Computed values

HfTaN2 [No. 164] / SOGGA / electronic density of states near the Fermi level (within about 0.4 eV) 0.407 states/eV per atom
LaAu4 [No. 139], (001) facet, thickness t = 4.8 Å / HSE06 / computed E_gap 0.00 eV
Sc3PdO, (100) film, about 9 Å thick (on the ordered crystal's own axes) / r²SCAN / electronic density of states near the Fermi level (within about 0.2 eV) 0.829 states/eV per atom
MgZn3O4 [No. 11], neutral point defect V(O) (next to 2 Mg and 4 Zn), supercell of 32 atoms / M06-SX / computed largest energy gap near the Fermi level 2.241 eV / computed ε(lowest unoccupied) − ε(highest occupied) 2.241 eV [experimental value: Mg0.25Zn0.75O (alloy, wurtzite, P63mc): band gap = 3.8 eV (film, 300 K, optical absorption)]
W2NiB2 [Immm] / HSE12s / computed E_gap 0.00 eV
Zr2PdNi3In2 [No. 115], point defect Ti(Zr), sublattice concentration 1/8 / GGA-PBEsol / electronic density of states near the Fermi level (within about 0.4 eV) 0.706 states/eV per atom
Zn7S4Se3 [No. 146], point defect P(Se), sublattice concentration 1/6 / LDA / substitution energy E_sub 2.01 eV
TaNb4Ge3 [No. 15] / r²SCAN / electronic density of states near the Fermi level (within about 0.4 eV) 0.510 states/eV per atom
PuRu2 [No. 227] / GGA-PBEsol / a 7.394 Å [experimental value: a = 7.476 Å (X-ray diffraction)]
TeAsI [C2/m], neutral Li interstitial, 36-atom cell / r2SCAN+D3(BJ) / largest displacement of a host atom 0.117 Å
BaAsF [No. 12], (010) facet, thickness t = 4.5 Å / HSE06 (remark: doubtful) / electron affinity χ 2.70 eV
NbInS2, film, in (11-20) orientation,, thickness ~8 Å, Ta replacing the outermost Nb atoms / GGA-PBEsol (remark: doubtful) / electronic density of states near the Fermi level (within about 0.2 eV) 0.572 states/eV per atom
KNaHg2Br6 [R-3], (11-20) surface, 14.2 Å film / HSE06 / electron affinity χ 3.80 eV
kesterite Cu2ZnGeS4 [I-4], Si substituting for Ge, 1 in 4 / optB88-vdW (remark: doubtful: it includes the strain energy of another functional's geometry) / substitution energy E_sub -0.92 eV
Pb2AuI7 [No. 2], neutral point defect I(i), supercell of 30 atoms / GGA-PBEsol (remark: doubtful) / computed largest energy gap near the Fermi level 0.320 eV
TaNiTe2 [Pmna] / vdW-DF-C09 (remark: doubtful: it includes the strain energy of another functional's geometry) / formation energy per atom -0.31 eV atom⁻¹
RuCo4Al5, film, in (101) orientation,, ≈11-Å-thick layer, film plane {510} in the underlying cubic frame, outermost Al exchanged for Ge / r²SCAN / electronic density of states near the Fermi level (within about 0.2 eV) 0.386 states/eV per atom / spin polarization around the Fermi energy 15.95 % / maximum spin magnetic moment on a single atom 1.876 μB
ZrCd3 [Pm-3m], neutral Cd vacancy, 32-atom cell / GGA-PBEsol / electronic density of states near the Fermi level (within about 0.4 eV) 0.798 states/eV per atom
Rb2HOCl [No. 11] / GGA-PBEsol / formation energy per atom -1.60 eV atom⁻¹
Pb3S2Se [C2/c] / GGA-PBEsol / Voigt–Reuss–Hill shear modulus 31.58 GPa / polycrystalline Young's modulus (Hill) 80.06 GPa / Poisson's ratio ν_H in the Hill approximation 0.268 / polycrystalline longitudinal elastic wave velocity v_l 3.538 km s⁻¹ / v_t (polycrystal) 1.993 km s⁻¹
CaPd2Sn [No. 59], (100) facet, thickness t = 11.4 Å / HSE06 / computed E_gap 0.00 eV
CaLaPt4 [No. 216] / r²SCAN / a 7.742 Å
MnBi2GeS6 [No. 146], neutral point defect V(S) (2-fold site), supercell of 30 atoms / r²SCAN (remark: not the ground state; doubtful: the cells may differ in a second way, such as a distortion that only some of them made, so their differences needn't come from the stated change) / computed ε(lowest unoccupied) − ε(highest occupied) 0.074 eV
A15 V3Sb, point defect Ga(Sb), sublattice concentration 1/8 / r²SCAN / electronic density of states near the Fermi level (within about 0.4 eV) 0.894 states/eV per atom